Computed values

B2 LaTl(211) surface was studied in r2SCAN+rVV10, where its surface energy equals 1.0 J m⁻².
Within r²SCAN, B6MnSc2 in Pbam is found to have a formation energy per atom of -0.8 eV per atom.
NbS2(310) surface in I4/m was studied in GGA-PBEsol, where its surface energy equals 0.4 J m⁻².
Within r2SCAN+U+rVV10, CaNi2O5 in P-1 is found to have a formation energy per atom of -1.4 eV per atom.
CaLu2O4 in Pnma was studied in PBEsol, at the ground state's structure, where its estimated depth of the Ce³⁺ 5d level below the conduction band edge equals 0.73 eV.
Within r²SCAN, Co4GaGe3 in R3 is found to have a bulk modulus K of 172 GPa.
BaHfO9Si3 in P6_3 was studied in r²SCAN, where its cell volume per atom equals 15 A^3/atom. Experiment gives BaHfO9Si3 (P-6c2) a volume of 14.20 Å³/atom (diffraction).
AlLiMg2Te4 in Pmn2_1 was studied in r2SCAN+rVV10, where its bulk modulus K equals 34 GPa.
C9U4Zr5(310) surface in C2/m was studied in r²SCAN, where its work function equals 2.6 eV.
Within HSE06 (on a learned potential's structures, which DFT didn't relax again where its forces were small, with any size correction from that potential's own relaxations, and in HSE06's lattice), normal spinel Mg2TiO4 in Fd-3m (ion: H, by: interstitial, directions: 1) is found to have a HSE06 migration barrier of interstitial H along the lowest-energy path of 0.19 eV.
BiSe in P-3m1 was studied in r2SCAN+D4, where its formation energy per atom equals -0.3 eV per atom.
Within DFT-LDA, BaLuSeSn2Y in Pmmn is found to have a density of 7.21 g/cm^3, an energy relative to competing phases of 54 meV per atom and a total density of states (TDOS) at E_F of 0.40 per eV per atom.
Within G0W0 from r2SCAN (with r2SCAN's spin-orbit coupling added), Cd3Hg2S4Se in I-4m2 is found to have a calculated lowest direct energy gap at the G0W0 level including spin–orbit interaction of 1.04 eV and a calculated G0W0+SOC direct–fundamental gap difference of 0.00 eV.
Within r²SCAN, Be24C9N4 in I4/mmm is found to have a formation energy per atom of -0.5 eV per atom.
BaSrGe2 in Pmmn was studied in r²SCAN, where its calculated energy band gap equals 0.0 eV.
Within r²SCAN, interstitial O in Hf2Bi in I4/mmm is found to have an E_b of one added O atom of 5.52 eV, a volume change on inserting one O atom of 7.0 Å3 and a net spin moment change of the simulation cell after inserting one oxygen atom of -1.17 μ_B.